CaTiP2O8 (space group C2/m, No. 12), ε_biax = +3.6% in the (100) plane by GLLB-SC → calculated energy gap 4.44 eV
HfSiO4 (space group F-43m, No. 216), under uniaxial strain of +2.4% in the [110] direction, other dimensions fixed by DFT-HSE06 → calculated energy gap 6.22 eV [lab value: unstrained HfSiO4 (amorphous): band gap 6.0 eV]
TiSnZrS3Se3 (space group R3) by SCAN0 → calculated energy gap 1.61 eV
Sc2Te3 (space group Fddd, No. 70), P = 2 GPa by TPSSh → calculated energy gap 0.32 eV
ordered CaSrSi0.5Ge0.5 (space group P-4m2, No. 115), P = 4.5 GPa by DFT-HSE06 → calculated energy gap 0.71 eV
CrMg6 (space group Fm-3m, No. 225) by PBEsol+DMFT (remark: not the ground state) → calculated energy gap 0.00 eV
BeCdSnO4 (space group I-4, No. 82) by DFT-r2SCAN → calculated energy gap 2.13 eV
C4H8N2O3 (space group P2_1, No. 4), P = 3 GPa by DFT (LDA) → calculated energy gap 4.19 eV [lab value: C4H8N2O3 (P21) at ambient pressure: optical gap 4.95 eV (powder, 300 K, optical absorption onset)]